First-principles data

PBEsol run on In4TeSe2S in Fmm2 finished: volume per atom = 27.1 Å3/atom
PBE run on NaLaZr2O6 in P4/mmm, under 16 GPa finished: volume per atom = 13.0 Å3/atom
rev-vdW-DF2 run on ordered W0.25Mo0.75O3 in Pm, biaxial ε_∥ = -1%, (001) plane finished: volume per atom = 12.7 Å3/atom
PBEsol run on Zr2SiGeO8 in Pmmm, biaxial ε_∥ = -1.5%, (010) plane finished: volume per atom = 10.6 Å3/atom
PBEsol run on potassium metatitanate in Immm finished: volume per atom = 13.4 Å3/atom
r2SCAN run on ScCd2 in P6/mmm, under 3 GPa finished: volume per atom = 20.7 Å3/atom
AM05 run on Hf5TiN6 in P4/mmm, -1% uniaxial strain parallel to [100] finished: volume per atom = 11.1 Å3/atom
PBEsol run on Al2B3N5 in C2, biaxial ε_∥ = +1.5%, (001) plane finished: volume per atom = 7.7 Å3/atom
PET-OMat-S (machine-learned potential) run on Sn5SiGe6 in P3m1, +1% biaxial strain in the (11-20) plane finished: volume per atom = 29.1 Å3/atom
rVV10 run on GeBi3GaSe7 in P3m1 finished: volume per atom = 27.4 Å3/atom
PBEsol run on CaZrPd4Sb2 in R-3m, under 2 GPa finished: volume per atom = 18.3 Å3/atom
LDA run on ReSnSe4 in P-6m2 finished: volume per atom = 22.0 Å3/atom
PET-MAD-S 1.6 (machine-learned potential) run on trigonal platinum dibismuthide in P31m, biaxial ε_∥ = -3%, (0001) plane finished: volume per atom = 26.3 Å3/atom [experiment: unstrained PtBi2 (Pa-3): volume = 25.09 Å³/atom (diffraction)]
PBEsol run on Ti4NiP in P4/mcc, biaxial ε_∥ = -1.5%, (100) plane finished: volume per atom = 14.1 Å3/atom
PET-OMAD-S (machine-learned potential) run on PbZnTe2 in I4/mcm (remark: doubtful) finished: volume per atom = 26.4 Å3/atom
PET-OMat-S (machine-learned potential) run on ordered Ge2.5Si0.5N4 in I-4 finished: volume per atom = 11.3 Å3/atom
r2SCAN run on NiCo2Se4 in Fd-3m finished: volume per atom = 16.9 Å3/atom
PBEsol run on Co2Pt5NiSi8 in Cm finished: volume per atom = 13.6 Å3/atom
PBEsol run on rutile SnO2 in P42/mnm, -3% uniaxial strain along [001] finished: volume per atom = 12.1 Å3/atom [experiment: unstrained SnO2 (P42/mnm): volume = 11.91 Å³/atom (diffraction)]
PBEsol run on ordered PdGe0.5Si0.5 in P21, biaxial ε_∥ = +0.8%, (001) plane finished: volume per atom = 14.9 Å3/atom
PBEsol run on InGaAl2O6 in R3, biaxial ε_∥ = -1.2%, (10-10) plane finished: volume per atom = 9.7 Å3/atom
MACE-MPA-0 (machine-learned potential) run on ψ-Au3In2, biaxial ε_∥ = +1%, (0001) plane finished: volume per atom = 22.3 Å3/atom
MACE-MPA-0 (machine-learned potential) run on ZrMoSi4 in P2, biaxial ε_∥ = +0.8%, (010) plane finished: volume per atom = 15.1 Å3/atom
PET-OMat-S (machine-learned potential) run on YSc2N3 in C2/m finished: volume per atom = 12.6 Å3/atom